DFT results

When orthorhombic silica (SiO<sub>2</sub>) [P2<sub>1</sub>2<sub>1</sub>2<sub>1</sub>] (under biaxial strain of +0.75% in the (100) plane) is calculated with GGA-PBE, the energy relative to the unstrained cell is 0.250 meV/atom and the mean in-plane stress, positive in tension is 0.449 GPa. When unstrained GeSe (Pnma) is measured, the smallest direct gap is 1.15 eV (single crystal, room-temperature absorption). When α-germanium selenide [Pnma] (uniaxial strain ε = -1.5% along [001]) is calculated with rev-vdW-DF2, the calculated smallest direct gap is 0.788 eV.